Computed values

| Compound | Symmetry | Case | Theory | Remark | Work function [eV] | experiment |
|---|---|---|---|---|---|---|
| K2PdS2 | - | slab cut parallel to the (100) plane, ca. 9 Å thick, outermost potassium exchanged for rubidium | DFT-PBEsol | - | 2.54 | - |
| (100)-oriented TiIr2 surface | Cmmm, orthorhombic | 3.8 Å thick | DFT (LDA) | - | 4.37 | - |
| SrRh2Sn2 | I4/mmm | (101) surface, 4.1 Å film | r2SCAN+SOC | - | 4.50 | - |
| KCoCl3 | - | slab cut parallel to the (10-10) plane, thickness t ≈ 12 Å (ordered-cell indices) | DFT-PBEsol | - | 4.66 | - |
| Ti6MoCo5 | Cmmm | (010) surface, 18.8 Å film | r2SCAN+rVV10 | - | 4.45 | - |
| (101)-oriented Rh5Ni4 surface | I4/mmm, tetragonal | 6.6 Å thick | DFT-PBEsol | - | 5.00 | - |
| Pt2AuTe3 | P-3m1 | (0001) surface, 5.1 Å film | SOGGA | - | 4.91 | - |
| (001)-oriented V10Mn surface | C2/m, monoclinic | 9.7 Å thick | HISS | - | 3.89 | - |
| (10-11)-oriented LaY4Al2 surface | R-3m, rhombohedral | 4.5 Å thick | DFT-r2SCAN | - | 3.12 | - |
| (10-10)-oriented Rh2NiIn3 surface | P-3m1, trigonal | 11.6 Å thick | DFT-PBEsol | - | 4.36 | - |
| Zr2PtGe | P21/m | (010) surface, 3.9 Å film | HISS+SOC | - | 3.85 | - |
| (001)-oriented Ca8Y surface | I4/mmm, tetragonal | 10.9 Å thick | DFT-HSE06 | - | 2.82 | - |
| (110)-oriented Sr4Ag surface | Fdd2, orthorhombic | 10.4 Å thick | MS-PBEl | - | 2.49 | - |
| V4W3Cr | P4/mmm | (110) surface, 8.5 Å film | DFT-r2SCAN | - | 4.85 | - |
| (11-20)-oriented MgLaPt4Al2 surface | R-3m, rhombohedral | 4.3 Å thick | DFT-HSE06 | - | 4.17 | - |
| SbSeCl | P3m1 | sheet, 4 layers | TASK | doubtful | 3.82 | - |
| AgIn5 | - | slab cut parallel to the (110) plane, ca. 9 Å thick, outermost indium exchanged for cadmium | DFT (LDA) | - | 4.37 | - |
| (10-10)-oriented Mg4Au3In surface | R-3m, rhombohedral | 6.8 Å thick | DFT-PBEsol | doubtful: the cells may differ in a second way, such as a distortion that only some of them made, so their differences needn't come from the stated change | 3.94 | - |
| (100)-oriented TaMo8 surface | I4/mmm, tetragonal | 9.4 Å thick | DFT-r2SCAN | - | 3.89 | - |
| (010)-oriented LaAu3Ge surface | Cm, monoclinic | 6.5 Å thick | DFT-r2SCAN | - | 3.67 | - |
| MgGa2Al2 | I4/mmm | (100) surface, 6.2 Å film | PBEsol+D3(BJ) | doubtful | 4.42 | - |
| (001)-oriented SrNiAl2 surface | Cmcm, orthorhombic | 10.7 Å thick | DFT-r2SCAN | - | 3.80 | - |
| YGeS | P4/nmm | (101) surface, 17.2 Å film | DFT (LDA) | - | 4.42 | - |
| (100)-oriented NiBi surface | Cmcm, orthorhombic | 7.4 Å thick | r2SCAN+rVV10 | - | 4.27 | - |
| TaSe2 | Cmce, orthorhombic | free-standing 2D crystal, N = 2 layers | DFT (LDA) | - | 5.69 | TaSe2 (P63/mmc): work function = 5.5 eV (film, 4 layers, in-situ ultraviolet photoemission) |
| (11-20)-oriented CoNiCu6 surface | P3m1, trigonal | 6.2 Å thick | DFT-HSE06 | - | 4.20 | - |
| (101)-oriented Ti5AlPb2 surface | I4/mcm, tetragonal | 4.6 Å thick | DFT-r2SCAN | - | 4.01 | - |
| (10-10)-oriented Hf5MoN6 surface | P-62m, hexagonal | 9.2 Å thick | DFT-HSE06 | - | 3.79 | - |
| W7Ag | Cmmm | (010) surface, 4.4 Å film | DFT-HSE06 | - | 4.60 | - |
| (100)-oriented MgPd8 surface | I4/mmm, tetragonal | 4.1 Å thick | DFT-r2SCAN | - | 4.46 | - |
| (100)-oriented Ba8Au2P surface | C2/m, monoclinic | 6.6 Å thick | DFT-r2SCAN | - | 2.51 | - |
| (101)-oriented ordered Ba0.8Sr0.2Zn surface | P4/mmm, tetragonal | 11.6 Å thick | DFT-r2SCAN | - | 2.81 | - |